CsTlInNbTe4 in I222, No. 23 was studied in TASK, where its theoretical smallest direct gap equals 1.721 eV.
Within PBEsol, LiSbO2 in C2/c, No. 15 is found to have a theoretical smallest direct gap of 2.128 eV.
ScNbO4 in Cmc21 (+0.8% biaxial strain in the (001) plane) was studied in HSEsol, where its theoretical smallest direct gap equals 4.437 eV, its energy relative to the unstrained cell equals 1.451 meV/atom and its mean in-plane stress, positive in tension equals 2.344 GPa. In the lab, unstrained ScNbO4 (monoclinic wolframite-type, P2/c) shows a band gap of 4.8 eV (powder, UV-vis diffuse reflectance).
CaBi2HfO6 in R3, No. 146 (-1.2% equibiaxial strain in (0001)) was studied in MN15, where its theoretical smallest direct gap equals 6.050 eV, its energy relative to the unstrained cell equals 3.079 meV/atom and its mean in-plane stress, positive in tension equals -2.807 GPa.
Within HISS, WSTe in P-6m2, No. 187 is found to have a theoretical smallest direct gap of 0.166 eV.
Within HSE06, Ca2AlTaO6 in Fm-3m, No. 225 is found to have a theoretical smallest direct gap of 5.192 eV.
CdInSbSe in R3m, No. 160 was studied in TPSSh, where its theoretical smallest direct gap equals 0.342 eV.
BaMg2As2O8 in R-3 (at 3 GPa) was studied in PBEsol, where its theoretical smallest direct gap equals 3.641 eV.
ScGa2Al2N5 in R3m, No. 160 (+0.5% equibiaxial strain in (0001)) was studied in HSE06, where its theoretical smallest direct gap equals 3.755 eV, its energy relative to the unstrained cell equals 0.761 meV/atom and its mean in-plane stress, positive in tension equals 2.093 GPa.
Within HSE06, CdSn2O5 in Cmcm (on the lattice of ZnSn2O5) is found to have a theoretical smallest direct gap of 2.730 eV.
Cs2Y2MgZnSe6 in Amm2, No. 38 was studied in r2SCAN0, where its theoretical smallest direct gap equals 4.351 eV.
Within GW (G0W0 from HSE06), Zr2SiGeO8 in I-4m2, No. 119 (+2% equibiaxial strain in (110)) is found to have a theoretical smallest direct gap of 7.424 eV.
In3GaP2Sb2 in C2, No. 5 was studied in evGW@r2SCAN, where its theoretical smallest direct gap equals 0.945 eV.
NaIrS2 in R3m, No. 160 was studied in HSE06, where its theoretical smallest direct gap equals 2.147 eV.
BaCdBiH in P3m1, No. 156 (cell parameters taken from BaMgBiH) was studied in HSE06, where its theoretical smallest direct gap equals 0.951 eV.
Within GW (G0W0 from PBE), InAl2P2Sb in I-4m2, No. 119 is found to have a theoretical smallest direct gap of 1.633 eV.